Calculated properties

When unstrained LiSrAlF6 (P-31c) is measured, the optical gap is 10.4 eV (optical absorption edge). At the HSE06@PBE level, LiSAF (No. 149) (on the lattice of LiCaAlF6) shows a calculated band gap Eg of 10.21 eV.
Experiment gives Ge2SSe (alloy, Pnma) a band gap of 1.28 eV (optical absorption). At the GW (G0W0@PBE) level, Ge2SSe (Pmn21) shows a calculated band gap Eg of 1.10 eV.
Experimentally, Mg0.5Zn0.5O (alloy) has a band gap of 4.5 eV (film, metastable solid solution). At the PBE+D3 level, ordered Mg0.5Zn0.5O (No. 156) shows a calculated band gap Eg of 1.83 eV.
According to GGA-PBEsol, Ti3Sn (Cmcm) (+1% uniaxial strain along [010]) has a calculated band gap Eg of 0.00 eV.
At the revPBE level, Sn2Ni3Ag3 (No. 99) shows a calculated band gap Eg of 0.00 eV.
According to HSE06@PBE, ordered In0.75Ga0.25S (No. 97) (at 0.5 GPa) has a calculated band gap Eg of 0.68 eV.
At the HSE06@PBE level, SnPtS4 (P2/m) (-1% biaxial strain in the (100) plane) shows a calculated band gap Eg of 1.40 eV.
According to DFT-LDA, Sr2ZrPbO6 (P4/mmm) has a calculated band gap Eg of 0.75 eV.
Experiment gives RbF (rock salt, Fm-3m) a band gap of 10.3 eV (mostly low-temperature values). At the B3LYP level, rubidium fluoride (No. 194) shows a calculated band gap Eg of 6.90 eV.
According to DFT-LDA, Rb3Cl2I (P-6m2) has a calculated band gap Eg of 3.23 eV.
As measured, unstrained In0.5Ga0.5Sb (alloy, F-43m) has a band gap of 0.34 eV. At the HSE level, ordered In0.5Ga0.5Sb (No. 156) (-3% uniaxial strain along [11-20]) (remark: doubtful: the step to a band edge, which was taken from another method's bands, may not hold here) shows a calculated band gap Eg of 0.00 eV.
At the HSE06@PBE level, K2GeBr6 (No. 128) shows a calculated band gap Eg of 1.91 eV.
According to GGA-PBE, CrTiHf2N4 (No. 10) (+1.5% biaxial strain in the (100) plane, other dimensions held) has a calculated band gap Eg of 0.00 eV.
Measurements on InF3 (R-3c) at ambient pressure find a band gap of 8.2 eV. According to HSE06@PBE, indium fluoride (No. 167) (at 5 GPa) has a calculated band gap Eg of 6.45 eV.
At the TASK level, SnSrBr4 (No. 129) (at 4 GPa) shows a calculated band gap Eg of 3.51 eV.
In the lab, In0.5Ga0.5N (alloy, wurtzite, P63mc) shows a band gap of 1.75 eV (film, 295 K, optical absorption). At the GW (G0W0@LDA) level, InGaN2 (P3m1) (-1.5% biaxial strain in the (11-20) plane) shows a calculated band gap Eg of 0.89 eV.
According to HSE06@PBE, ordered Hg0.5Zn0.5Te (No. 160) has a calculated band gap Eg of 0.80 eV.
According to r²SCAN, GaScYN3 (No. 156) has a calculated band gap Eg of 1.25 eV.
At the GGA-PBE level, LaAl2BiO6 (R32) shows a calculated band gap Eg of 2.72 eV.
According to PBE+D3(BJ), ordered GaTe0.5S0.5 (No. 187) (+1.5% biaxial strain in the (0001) plane, other dimensions held) has a calculated band gap Eg of 0.00 eV.
At the mBJ level, NbTaO5 (No. 6) shows a calculated band gap Eg of 2.90 eV.
At the GGA-PBE level, ZnCdSeTe (No. 160) shows a calculated band gap Eg of 0.64 eV.
At the HSE06@PBE level, an ultrathin sheet of ordered MoSe0.5S1.5 shows a calculated band gap Eg of 2.24 eV.
At the HSEsol level, AlScGa4In2Se12 (No. 1) shows a calculated band gap Eg of 1.27 eV.